Calculated properties

Compound	Space group	System	Functional	Remark	Volume [Å³/atom]	measured
orthorhombic ordered Sn0.5Ge0.5Se	Pmn21, #31	+1.6% biaxial strain parallel to (010)	LDA	-	24.2	-
Cu2CdSnO4	P-3m1	-	MACE-MPA-0 (machine-learned potential)	-	15.0	-
Zr5C2N3	R-3m	-	PET-MAD-S 1.6 (machine-learned potential)	-	12.5	-
monoclinic In4Ga2P3Sb3	Cm, #8	-0.8% biaxial strain parallel to (001)	LAK	-	29.2	-
orthorhombic ordered Zr0.5Ti0.5WSi2	Pmm2, #25	-	SevenNet-0 (machine-learned potential)	-	15.8	-
tetragonal ordered Zr0.5Ti0.5CoAs	P-4m2, #115	-	PET-OMat-S+D3(BJ) (machine-learned potential)	-	15.1	-
monoclinic cesium manganese vanadium oxide (CsMnV2O7)	P2/c, #13	-	PBE+U	-	14.2	-
orthorhombic ordered Hf0.5Ti0.5GeSi	F222, #22	+2.4% biaxial strain parallel to (001)	PET-OMAD-S (machine-learned potential)	-	16.3	-
monoclinic lithium copper bismuth oxide (LiCu4BiO4)	C2, #5	-	GGA-PBEsol	-	13.2	-
monoclinic rubidium strontium tin bromide (Rb2SrSnBr6)	P21/c, #14	-	GGA-PBE	-	39.3	-
R8 Si	R-3	at 2.5 GPa	LDA	-	17.0	Si (Fd-3m) at ambient pressure: volume = 20.02 Å³/atom (diffraction)
rhombohedral Si2C3	R3m, #160	-	rev-vdW-DF2	-	10.0	-
rhombohedral Zr4CN3	R-3m, #166	+2.4% biaxial strain parallel to (0001)	GGA-PBEsol	-	12.4	-
B2 AlNi	-	+3% biaxial strain parallel to (111)	GGA-PBEsol	-	12.3	unstrained AlNi (Pm-3m): volume = 11.96 Å³/atom (diffraction)
trigonal ordered Si0.5Ge0.25Sn0.25	P3m1, #156	-1% biaxial strain parallel to (0001)	GGA-PBE	-	24.5	-
trigonal Bi2SbTe3	P-3m1, #164	-	r²SCAN	-	32.5	-
rhombohedral ordered Ga0.5Al0.5Sb	R3m, #160	-1.2% biaxial strain parallel to (0001)	GGA-PBEsol	-	28.5	-
Ba3ZrSn2O9	P4/mmm	+0.5% uniaxial strain along [001]	GGA-PBEsol	-	14.4	-
2H-WSe2	-	uniaxially strained by -1.6% along [1-100]	MACE-MPA-0+D3(BJ) (machine-learned potential)	-	20.4	unstrained WSe2 (P63/mmc): volume = 20.15 Å³/atom (diffraction)
monoclinic ordered Ta0.5Nb0.5Sb	Cm, #8	-	GGA-PBE	-	21.4	-
trigonal ordered Sn0.125Ge0.25Si0.625	P3m1, #156	+1.6% biaxial strain parallel to (0001)	GFN1-xTB (tight binding)	-	24.1	-
orthorhombic sodium lithium manganese oxide (NaLiMn3O7)	Fmmm, #69	-	PBE+U	-	10.5	-
rhombohedral scandium bismuth aluminum oxide (ScBi2AlO6)	R3, #146	+3% biaxial strain parallel to (0001)	SevenNet-l3i5 (machine-learned potential)	-	13.3	-
trigonal ordered YIn0.5Ga1.5N3	P31m, #157	-1% biaxial strain parallel to (0001)	GGA-PBEsol	-	14.0	-
orthorhombic barium strontium zirconium oxide (Ba2SrZr3O9)	Pmm2, #25	-	rigid-ion Morse (force field)	doubtful	14.6	-
trigonal ordered In0.75Ga0.25N	P3m1, #156	-	SCAN	-	14.5	-
tetragonal AlPO4	I-4, #82	-1% biaxial strain parallel to (001)	r²SCAN	-	15.1	unstrained AlPO4 (I-4): volume = 12.94 Å³/atom (diffraction)
AlB4N4P	R3m	+1.5% biaxial strain in the (0001) plane	GFN1-xTB (tight binding)	-	8.4	-
orthorhombic Ta-W compound TaW	Cmmm, #65	-	PET-MAD-S 1.6 (machine-learned potential)	-	16.9	-
8H-ZnS	-	uniaxially strained by -1.5% along [0001]	SevenNet-0 (machine-learned potential)	-	20.1	unstrained ZnS (8-layer polytype, P63mc): volume = 19.71 Å³/atom (diffraction)
PtPdTe2S2	Pm	+1.6% biaxial strain in the (001) plane	r2SCAN+D3(BJ)	-	20.9	-
rhombohedral hafnium titanium carbide (HfTi6C7)	R-3m, #166	-3% biaxial strain parallel to (0001)	PET-OMat-S (machine-learned potential)	-	10.1	-